Calculated properties

| compound | space group | system | method | result | observed |
|---|---|---|---|---|---|
| Be7Si7B2As16 | P-4 | - | HSE06 hybrid DFT | heat of formation -0.2 eV/atom | - |
| NiPtGe | P4/nmm | - | r2SCAN meta-GGA | calculated Eg 0.0 eV | - |
| NaCl-type RbI | - | - | r2SCAN+rVV10 | atomic volume 49 A^3/atom | volume = 49.21 Å³/atom (diffraction) |
| HfAu2 | I4/mmm | (211) face | r2SCAN meta-GGA | surface formation energy 1.6 J/m² | - |
| CeGeAsO6 | P312 | - | r2SCAN meta-GGA | calculated Eg 1.1 eV | - |
| Na3Ge3TaSi2O14 | P1 | (101) face | r2SCAN meta-GGA | surface formation energy 0.9 J/m² | - |
| Cs2Na2SnSi11As10P2 | Pm | (001) face | r2SCAN meta-GGA | surface formation energy 0.2 J/m² | - |
| Mn40Fe15P | P1 | - | r2SCAN meta-GGA | shear modulus G 55 GPa; Young's modulus 136 GPa | - |
| Hf5W3O19 | P-1 | - | r2SCAN meta-GGA | B0 126 GPa | - |
| HfZrNi6 | P6_3/mmc | - | r2SCAN meta-GGA | ρ 10.17 g/cm³; energy relative to competing phases 5 meV atom⁻¹; atomization energy per atom 5.46 eV/atom; DOS at EF 0.16 per eV per atom | - |
| MnTi2O6 | P4_2/mnm | (110) face | the study of adsorption in HSE06+D4 (starting from r2SCAN's structures) | ΔE_H* (HSE06+D4) -2.80 eV | - |
| NbB | Cmcm | - | r2SCAN meta-GGA | heat of formation -0.8 eV/atom | - |
| Zr2TiSi2 | P4/mbm | - | r2SCAN meta-GGA | shear modulus G 99 GPa; Young's modulus 241 GPa | - |
| Ba3MnO4 | P-42_1c | - | r2SCAN+U | total magnetic moment per atom 0.0 μ_B/atom | - |
| Sr10Co4N9 | P4/n | - | r2SCAN meta-GGA | calculated Eg 0.0 eV | - |
| BiAsO4 | P21/c | - | HSE06 hybrid DFT | atomic volume 14 A^3/atom | volume = 13.35 Å³/atom (diffraction) |
| ScHfRe3Al | P6_3mc | - | r2SCAN meta-GGA | heat of formation -0.5 eV/atom | - |
| Zr3O3N2 | Cmc2_1 | He in an interstitial position | r2SCAN meta-GGA | binding energy (BE) of one additional He atom -0.30 eV; ΔV on adding one He atom 0.8 Å^3; change in the cell's net magnetic moment due to a single helium interstitial 0.00 μB | - |
| Cu2SiSe3 | Cc | - | r2SCAN meta-GGA | atomic volume 21 A^3/atom | - |
| WCoP | P-62m | (11-21) face | RPBE | RPBE E_ads(N2, molecular) -0.70 eV | - |
| B1 CdS | - | - | QSGW with the vertex | bandgap Eg (QSGW + vertex) 1.58 eV; lowest direct QP bandgap (QSGW incl. vertex correction) 2.89 eV | CdS (P63mc): band gap = 2.5 eV, band gap = 2.42 eV (bulk) |
| Si39P2Se40S39 | P1 | - | HSE06 hybrid DFT | calculated Eg 1.1 eV | - |
| MgV4O10 | P-1 | - | r2SCAN+U | heat of formation -2.5 eV/atom | - |
| olivine-type Cd2GeO4 | Pnma | - | HSE06 hybrid DFT | calculated Eg 2.8 eV | band gap = 3.15 eV (powder, photoelectrolysis spectra) |